{"compound": "Ag1 Al3 Cu2 S6", "space_group": "C2, #5", "method": "SevenNet-l3i5 (machine-learned potential)", "volume [Å³ per atom]": 19.6}
{"compound": "Cl4 I2 In1 Na3", "space_group": "P-1, #2", "method": "r2SCAN meta-GGA", "volume [Å³ per atom]": 29.5}
{"compound": "wurtzite BP", "system": "biaxially strained by +1% in the (10-10) plane", "measured": "unstrained BP (F-43m): volume = 11.68 Å³/atom (diffraction)", "method": "PET-OMAD-S+D3(BJ) (machine-learned potential)", "volume [Å³ per atom]": 11.5}
{"compound": "HfPt2Ge3", "space_group": "Pm", "method": "r2SCAN meta-GGA", "volume [Å³ per atom]": 19.2}
{"compound": "Cd2 Pb1 Se4 Zn1", "space_group": "Pm, #6", "method": "SevenNet-0 (machine-learned potential)", "volume [Å³ per atom]": 30.3}
{"compound": "Ag2 Ba1 Ca1 Cu2", "space_group": "P-3m1, #164", "method": "r2SCAN meta-GGA", "volume [Å³ per atom]": 24.1}
{"compound": "Ag1 Se1 Tl1", "space_group": "Pnma, #62", "system": "biaxially strained by -0.8% in the (010) plane", "measured": "unstrained Ag1 Se1 Tl1 (Pnma): volume = 25.11 Å³/atom (diffraction)", "method": "PET-OMAD-S (machine-learned potential)", "volume [Å³ per atom]": 23.3}
{"compound": "Cd3 S1 Te2", "space_group": "Imm2, #44", "method": "HSE06 hybrid DFT", "volume [Å³ per atom]": 31.7}
{"compound": "Mo1 O3", "space_group": "P63, #173", "measured": "Mo1 O3 (Pnma): volume = 12.69 Å³/atom (diffraction)", "method": "DFT (PBEsol)", "volume [Å³ per atom]": 12.1}
{"compound": "ZrSi2C3", "space_group": "I-4m2", "method": "DFT (PBEsol)", "volume [Å³ per atom]": 12.2}
{"compound": "Ba2 Cu3 O5", "space_group": "Cmmm, #65", "method": "HSE06 hybrid DFT", "volume [Å³ per atom]": 15.0}
{"compound": "C1 Ir1 Mg1 Ni2", "space_group": "P4/mmm, #123", "method": "PET-OMat-S (machine-learned potential)", "volume [Å³ per atom]": 12.0}
{"compound": "HfZn", "space_group": "P4/mmm", "method": "OFR2", "volume [Å³ per atom]": 17.2}
{"compound": "Mo1 Pt1", "space_group": "P4/mmm, #123", "method": "HISS", "volume [Å³ per atom]": 14.8}
{"compound": "As4 Nb1 Se4 Ta3", "space_group": "Pm, #6", "method": "MACE-MPA-0 (machine-learned potential)", "remark": "doubtful: it relaxed to a cell whose proportions differ from the given one's by over 8%", "volume [Å³ per atom]": 19.2}
{"compound": "S6 Te2 Zr1", "space_group": "C2/m, #12", "system": "biaxially strained by -1% in the (001) plane", "method": "rVV10", "volume [Å³ per atom]": 24.6}
{"compound": "SnCuP", "space_group": "P-62m", "method": "PET-OMAD-S (machine-learned potential)", "volume [Å³ per atom]": 17.2}
{"compound": "Fe3 Se1", "space_group": "Cmcm, #63", "method": "optPBE-vdW", "remark": "doubtful: it relaxed to a cell whose proportions differ from the given one's by over 8%", "volume [Å³ per atom]": 13.9}
{"compound": "Sr2Ca2SbBiO", "space_group": "I4mm", "system": "-1% uniaxial strain along [001]", "method": "BLYP", "volume [Å³ per atom]": 29.6}
{"compound": "Mn2 V1", "space_group": "I4/mmm, #139", "method": "HSE12+SOC", "volume [Å³ per atom]": 11.2}
{"compound": "AgRuGa", "space_group": "Pmmm", "method": "r2SCAN meta-GGA", "volume [Å³ per atom]": 18.1}
{"compound": "Ba4 Br1 I1 P2", "space_group": "P2/m, #10", "method": "PET-OMat-S (machine-learned potential)", "volume [Å³ per atom]": 40.0}
{"compound": "B19 VPt", "space_group": "Pmma", "system": "-0.8% uniaxial strain along [010]", "measured": "unstrained VPt (P4/mmm): volume = 14.08 Å³/atom (diffraction)", "method": "r2SCAN meta-GGA", "volume [Å³ per atom]": 13.9}
{"compound": "Ge1 Hf2", "space_group": "I4/mcm, #140", "system": "+4.5% uniaxial strain parallel to [100]", "method": "r2SCAN meta-GGA", "volume [Å³ per atom]": 19.7}
{"compound": "ordered Zr0.5Ti0.5B2", "space_group": "P6/mmm, #191", "system": "2:2 superlattice", "method": "HSE06 hybrid DFT", "volume [Å³ per atom]": 9.3}
{"compound": "Cd3 Hg1 S2 Se2", "space_group": "R3m, #160", "method": "Stillinger-Weber (force field)", "volume [Å³ per atom]": 26.3}
{"compound": "Na1 Sc1 Te2", "space_group": "R3m, #160", "method": "PET-OMAD-S+D3(BJ) (machine-learned potential)", "volume [Å³ per atom]": 29.5}
{"compound": "ordered Mg0.5Zn0.5O", "space_group": "R3m, #160", "system": "at 5 gigapascals", "method": "PET-MAD-S 1.6+D3(BJ) (machine-learned potential)", "volume [Å³ per atom]": 11.3}
{"compound": "Cl6 K2 Si1", "space_group": "Fm-3m, #225", "method": "PET-OMat-S (machine-learned potential)", "volume [Å³ per atom]": 26.9}
{"compound": "Ga1 Mn2 Si1", "space_group": "Immm, #71", "method": "r2SCAN meta-GGA", "remark": "doubtful", "volume [Å³ per atom]": 12.6}
{"compound": "Ag4 Al1", "space_group": "Immm, #71", "system": "at 10 gigapascals", "method": "EAM (force field)", "volume [Å³ per atom]": 15.6}
{"compound": "Bi1 I6 In1 Na2", "space_group": "R3, #146", "method": "DFT (PBEsol)", "volume [Å³ per atom]": 40.4}